[PBE] ordered Sn0.25Ge0.125Si0.625 (Cm, #8): volume = 24.4 Å³/atom
[PBE] Zn5S3SeTe (R3m), -1.2% biaxial strain in the (0001) plane: volume = 22.3 Å³/atom
[PBEsol] InGaO3 (R-3, #148), -2.4% uniaxial deformation along [1-100], cell otherwise fixed: mean electron effective mass = 0.18 m_e
[r2SCAN] Co3NiSi4 (R3, #146), at 1.5 GPa: calculated band gap = 0.00 eV
[PBEsol] ordered Mg0.6Zn0.4O (R-3m, #166): formation energy = -2.20 eV/atom
[PBE+D3(BJ)] ordered MoSe1.5Te0.5 (P3m1, #156), under biaxial strain of +2.4% in the (0001) plane: lowest optical phonon at the zone centre (negative if imaginary) = 29.71 cm⁻¹
[PBE] Ti5V2C2N5 (R3m, #160): lattice constant a = 2.997 Å, lattice constant c = 51.21 Å, density = 5.445 g/cm³, mean distance to the nearest neighbour = 2.104 Å, shortest distance from N to its first shell of neighbours = 2.089 Å, longest distance from N to its first shell of neighbours = 2.157 Å
[MACE-MPA-0 (machine-learned potential)] BaSrHf2O6 (P4/nbm): volume = 14.4 Å³/atom
[PET-OMat-S+D3(BJ) (machine-learned potential)] GaAlNP (P3m1, #156), under biaxial strain of -3% in the (0001) plane: volume = 14.3 Å³/atom
[PBE] La2CoO4 (I4/mmm, #139), in the Nd2CoO4 lattice: mean distance to the nearest neighbour = 2.106 Å, mean distance from the La site to its 9 nearest neighbours = 2.598 Å
[LDA] CsKSiF6 (F-43m, #216): calculated smallest direct gap = 6.904 eV
[PBE0+D4] LiCuIn2Te4 (I-4, #82): calculated band gap = 1.99 eV
[MACE-MPA-0 (machine-learned potential)] PtSi5C5Sn (P3m1): shear modulus (Hill average) = 91.53 GPa, Young's modulus (Hill average) = 231.9 GPa, elastic constant C11 = 282.2 GPa, elastic constant C12 = 98.79 GPa, elastic constant C13 = 87.25 GPa, elastic constant C33 = 393.4 GPa
[PBE] Nb3WSi8 (Immm, #71): formation energy = -0.43 eV/atom
[LDA] PdBr2 (C2/c, #15): hole mass (harmonic mean over directions) = 1.350 m_e
[HSE06@PBE] RbLaS2 (R-3m, #166), under uniaxial strain of +1.6% in the [0001] direction: calculated band gap = 3.54 eV; vs lab value: RbLaS2 (R-3m): band gap = 3.84 eV (doped, band edge in photoluminescence excitation)
[MACE-MPA-0 (machine-learned potential)] Co4NiSi10 (R-3m, #166): bulk modulus = 188 GPa
[PBEsol] V2F (Fmmm) (remark: without LO-TO splitting): highest zone-center phonon frequency = 511 cm-1
[PBE] cubic perovskite RbZnF3, under biaxial strain of +0.5% in the (111) plane: static dielectric constant = 9.7
[r2SCAN] NaBiTi2O6 (P4mm, #99): bulk modulus = 74 GPa
[LDA] K4CdP2 (R-3m, #166): lowest optical phonon at the zone centre (negative if imaginary) = 51.98 cm⁻¹
[MACE-MPA-0+D3(BJ) (machine-learned potential)] MgZnI4 (P2/m): lowest optical phonon at the zone centre (negative if imaginary) = 43.43 cm⁻¹
[GLLB-SC] bulk Janus 3R-MoSSe, under biaxial strain of +2% in the (0001) plane: calculated smallest direct gap = 1.648 eV
[WC] LiCaSb (P4/nmm, #129), under biaxial strain of +2% in the (001) plane: calculated smallest direct gap = 0.871 eV
[PBE] GaAl2P3 (P3m1, #156): lattice constant a = 3.893 Å, lattice constant c = 9.534 Å, density = 2.874 g/cm³, mean distance to the nearest neighbour = 2.382 Å
[PBE] Ti5MnSn3 (P6_3/mcm, #193): largest spin moment on one atom = 0.030 μB
[LDA] Sc3AlO6 (R-3, #148), in the AlIn3O6 lattice (remark: doubtful): hole mass (harmonic mean over directions) = 2.826 m_e
[LDA] InAlAsBi (P3m1, #156) (remark: without LO-TO splitting): highest zone-center phonon frequency = 289 cm-1
[PBE] In2GaN2As (P3m1), +1% uniaxial strain along [0001]: energy relative to the unstrained cell = 0.776 meV/atom, uniaxial stress, positive in tension = 1.420 GPa
[PBE] NaLiAs2F12 (R-3m) (remark: doubtful): hole mass (harmonic mean over directions) = 4.899 m_e
[PBE] Ba2LaTaO6 (R-3, #148), under biaxial strain of +4.5% in the (0001) plane: energy relative to the unstrained cell = 41.77 meV/atom, mean in-plane stress, positive in tension = 8.657 GPa
[PBE+D3(BJ)] ZrVS3Se (P3m1, #156): volume = 19.8 Å³/atom